Computed values

Ni2ZrAl intermetallic (space group Fm-3m, #225); DFT-PBEsol; net magnetic moment 0.00 μB per atom
Ni2TiIn (space group Fm-3m); DFT-PBEsol; net magnetic moment 0.00 μB per atom
lanthanum cobalt germanide (LaCoGe3) (space group I4mm, #107); DFT-HSE06; net magnetic moment 0.00 μB per atom
KYbSiS4 (space group P2_1, #4); RPBE (remark: in its own antiferromagnetic order); net magnetic moment 0.00 μB per atom
orthorhombic LiCuVO4; r2SCANh (remark: in its own antiferromagnetic order); net magnetic moment 0.00 μB per atom [measured: saturation moment per atom = 0.1643 μB (single crystal, in a saturating field, along c, 1.3 K, pulsed-field magnetisation)]
L12 ScRh3; rev-vdW-DF2; net magnetic moment 0.00 μB per atom
kalininite (ZnCr2S4); optB86b-vdW (remark: in its own antiferromagnetic order); net magnetic moment 0.00 μB per atom [measured: saturation moment per atom = 0.8571 μB (single crystal, in a saturating field, 1.5 K, pulsed-field magnetisation)]
CaMn2O4 (space group Pbcm); optB86b-vdW (remark: in its own antiferromagnetic order); net magnetic moment 0.00 μB per atom
uranium oxide (UO2) (space group Fm-3m, #225); r2SCAN+D3 (remark: in its own antiferromagnetic order); net magnetic moment 0.00 μB per atom
cubic Laves phase CeAl2; r2SCAN+rVV10; net magnetic moment 0.35 μB per atom
Sr2(VO)3(SeO3)5 (space group Pnma, #62); LAK (remark: in its own antiferromagnetic order); net magnetic moment 0.00 μB per atom
GdPd intermetallic (space group Cmcm, #63); DFT-PBEsol (remark: in its own antiferromagnetic order); net magnetic moment 0.00 μB per atom
HfRh (space group Pm-3m); DFT-HSE06; net magnetic moment 0.00 μB per atom
monoclinic CuF2; SCAN (remark: in its own antiferromagnetic order); net magnetic moment 0.00 μB per atom
α-MnMoO4 (space group C2/m); vdW-DF2 (remark: in its own antiferromagnetic order); net magnetic moment 0.00 μB per atom
orthorhombic LuFeO3 (space group Pnma); r2SCAN+rVV10 (remark: in its own antiferromagnetic order); net magnetic moment 0.00 μB per atom [measured: saturation moment per atom = 0.0108 μB (orthoferrite, in a saturating field, weak ferromagnetic moment of canted antiferromagnet)]